* BiNS2F6 in Cmmm, +0.75% shear strain between [100] and [010]: GW (G0W0@HSE06) calculated energy band gap 5.64 eV
* Ti8Mn3Ag intermetallic in P4/mmm: optB88-vdW DOS within ~0.4 eV of EF 1.190 states/eV per atom
* Ni3AgSn2Bi intermetallic in Cm: DFT-r2SCAN V/N 17.9 Å³/atom
* calcium iron carbide CaFe2C2 in I4/mmm, at 4 GPa: DFT (LDA) calculated energy band gap 0.00 eV
* potassium scandium telluride KScTe2 in R-3m: DFT-HSE06 V/N 32.6 Å³/atom
* zinc aluminum tin oxide ZnAl2SnO6 in R3, R3 order with 77% unlike pairs: rigid-ion Morse (force field) incompressibility 213 GPa
* C2P4O4Se3 in C2/c: SevenNet-0+D3(BJ) (machine-learned potential) V/N 19.2 Å³/atom
* IrCo5Ni4 intermetallic in P3m1, at 5 GPa: DFT-PBEsol cell parameter a 2.504 Å, cell length c 19.80 Å, volumetric mass density 11.15 g/cm^3, mean NN distance 2.421 Å, minimum first-shell distance around Co 2.398 Å, distance from cobalt to the furthest atom in its first coordination sphere 2.551 Å
* HfZrAg in P4/mmm: DFT-PBEsol V/N 20.2 Å³/atom
* ilmenite-type zinc metastannate in R-3, +0.75% shear strain between [11-20] and [0001]: DFT-r2SCAN calculated direct gap Eg,dir 2.222 eV [observed: unstrained ZnSnO3 (R-3): band gap = 3.7 eV (powder, optical absorption)]
* manganese selenide Mn3Se4 in Fd-3m: optPBE-vdW (remark: not the ground state) net spin moment 1.85 Bohr magnetons per atom
* alpha-magnesium pyrovanadate, -1% uniaxial strain along [010]: PET-OMAD-S (machine-learned potential) elastic strain energy 0.473 meV/atom, uniaxial stress (tension positive) -1.342 GPa
* potassium zinc cobalt hydride KZnCoH6 in P312, on the lattice of RbZnCoH6: DFT-PBEsol Hill-averaged shear modulus GH 14.78 GPa, polycrystalline Young's modulus (Hill) 38.47 GPa, elastic stiffness coefficient c11 87.58 GPa, elastic stiffness coefficient c12 33.68 GPa, elastic stiffness coefficient c13 7.42 GPa
* ScPd2Ga4 in R-3m: r2SCAN+rVV10 V/N 16.5 Å³/atom
* MnFe3 intermetallic in P4/mmm: MEAM (force field) relative total energy (P2/m phase taken as zero) 7.93 meV/atom
* Al7PN2Sb4 in R3m: DFT-HSE06 DOS within ~0.4 eV of EF 0.070 states/eV per atom